HSE06 gives an aluminum nitride(110) slab in P4$_{2}$/mnm (16.8-Å-thick slab) a calculated min. direct gap of 3.809 eV. In the lab, AlN (F-43m) shows a smallest direct gap of 5.93 eV (film, spectroscopic ellipsometry).

HSE06 gives the (001) surface of RhAsTe in P213 (6.2 Å film) a calculated min. direct gap of 0.839 eV.

r²SCAN predicts that a F6 Li1 V1(100) slab in C2/m (11.3-Å-thick slab) has a calculated min. direct gap of 3.211 eV.

HSE06 gives an Au1 Cl6 Cs2 Cu1(100) slab in I4/mmm (3.6-Å-thick slab) a calculated min. direct gap of 1.857 eV.

r²SCAN+D3(BJ)-ATM gives As3 Ga2 In1 in C2 a calculated min. direct gap of 0.646 eV.

PBEsol gives a Cl4 Sr1 Zn1(001) slab in I4$_{1}$/a (14.3-Å-thick slab) a calculated min. direct gap of 4.450 eV.

HISS gives Mo1 S1 Se1 in R3m a calculated min. direct gap of 2.187 eV and a hole conductivity effective mass (directional harmonic mean) of 0.814 m₀.

HISS+SOC gives a nanosheet of Cl4 Ga1 O1 Ta1 in C2 (layer number N = 1) a calculated min. direct gap of 3.488 eV and a hole conductivity effective mass (directional harmonic mean) of 0.702 m₀.